Calculated properties

cubic V3Si | PBEsol (remark: without LO-TO splitting) | maximum zone-center phonon frequency (no LO-TO splitting) 353 cm⁻¹
AuCu3-type YIn3 in Pm-3m | PBEsol (remark: without LO-TO splitting) | maximum zone-center phonon frequency (no LO-TO splitting) 167 cm⁻¹
ordered In0.5Al0.5P0.5Sb0.5 in P3m1, no. 156 | PBEsol (remark: without LO-TO splitting) | maximum zone-center phonon frequency (no LO-TO splitting) 339 cm⁻¹
AlBN2 in R3m | PBEsol (remark: without LO-TO splitting) | maximum zone-center phonon frequency (no LO-TO splitting) 1022 cm⁻¹
NiRuAl in P3m1 | PBEsol (remark: without LO-TO splitting) | maximum zone-center phonon frequency (no LO-TO splitting) 373 cm⁻¹
ordered In0.25Al0.75Sb in P-43m, no. 215 | PBEsol (remark: without LO-TO splitting) | maximum zone-center phonon frequency (no LO-TO splitting) 320 cm⁻¹
NaPb intermetallic in P4/mmm, no. 123 | PBEsol (remark: without LO-TO splitting) | maximum zone-center phonon frequency (no LO-TO splitting) 162 cm⁻¹
In2AlAs2Sb in I-4m2 | PBEsol (remark: without LO-TO splitting) | maximum zone-center phonon frequency (no LO-TO splitting) 324 cm⁻¹
Al3PSb2 in Imm2 | PBEsol (remark: without LO-TO splitting) | maximum zone-center phonon frequency (no LO-TO splitting) 410 cm⁻¹
Cu3Au-type ZrIr3 | PBEsol (remark: without LO-TO splitting) | maximum zone-center phonon frequency (no LO-TO splitting) 211 cm⁻¹
rock-salt ZrN in Fm-3m, no. 225, -2.25% equibiaxial strain in (001), other strain components zero | WC (remark: without LO-TO splitting) | maximum zone-center phonon frequency (no LO-TO splitting) 570 cm⁻¹
Al3P2As in I-4m2, no. 119 | PBEsol (remark: without LO-TO splitting) | maximum zone-center phonon frequency (no LO-TO splitting) 436 cm⁻¹
InPd intermetallic in P-6m2, no. 187 | PET-OMat-S (machine-learned potential) (remark: without LO-TO splitting) | maximum zone-center phonon frequency (no LO-TO splitting) 187 cm⁻¹
cubic BAs in F-43m, no. 216 | PET-MAD-S 1.6 (machine-learned potential) (remark: without LO-TO splitting) | maximum zone-center phonon frequency (no LO-TO splitting) 676 cm⁻¹; vs experimental value: highest zone-centre phonon 698 cm⁻¹ (zinc blende, single crystal, 294 K, Raman spectroscopy)
barium zinc silicide (BaZn2Si2) in I4/mmm, no. 139 | PET-OMAD-S (machine-learned potential) (remark: without LO-TO splitting) | maximum zone-center phonon frequency (no LO-TO splitting) 387 cm⁻¹
NiCu2Ag intermetallic in P4/mmm, no. 123 | LDA (remark: without LO-TO splitting) | maximum zone-center phonon frequency (no LO-TO splitting) 257 cm⁻¹
zinc-blende LiI | LDA (remark: without LO-TO splitting) | maximum zone-center phonon frequency (no LO-TO splitting) 293 cm⁻¹; vs experimental value: LiI (Fm-3m): highest zone-centre phonon 144 cm⁻¹ (film, far-infrared transmission)
B2 RuAl in Pm-3m | r²SCAN (remark: without LO-TO splitting) | maximum zone-center phonon frequency (no LO-TO splitting) 323 cm⁻¹
diamond (C), uniaxial strain ε = -0.8% along [001] | PBEsol (remark: without LO-TO splitting) | maximum zone-center phonon frequency (no LO-TO splitting) 1318 cm⁻¹; vs experimental value: unstrained C (diamond, Fd-3m): highest zone-centre phonon 1332.3 cm⁻¹ (triply degenerate, only first-order mode, Raman)
rock-salt MgO, under 1.5 GPa pressure | PBEsol (remark: without LO-TO splitting) | maximum zone-center phonon frequency (no LO-TO splitting) 395 cm⁻¹; vs experimental value: MgO (rocksalt, Fm-3m) at ambient pressure: highest zone-centre phonon 396.5 cm⁻¹ (single crystal, 295 K, infrared reflectance)
CsCl-type MgY, uniaxial strain ε = +0.8% along [110] | CHGNet 0.3.0 (machine-learned potential) (remark: without LO-TO splitting) | maximum zone-center phonon frequency (no LO-TO splitting) 164 cm⁻¹
magnesium tin phosphide (MgSnP) in P4/nmm, no. 129 | PBEsol (remark: without LO-TO splitting) | maximum zone-center phonon frequency (no LO-TO splitting) 353 cm⁻¹
indium gallium nitride (In2GaN3) in Immm, no. 71 | MACE-MPA-0 (machine-learned potential) (remark: without LO-TO splitting) | maximum zone-center phonon frequency (no LO-TO splitting) 503 cm⁻¹
B3 BeSe | LDA (remark: without LO-TO splitting) | maximum zone-center phonon frequency (no LO-TO splitting) 520 cm⁻¹; vs experimental value: BeSe (F-43m): highest zone-centre phonon 501 cm⁻¹ (film, Raman scattering)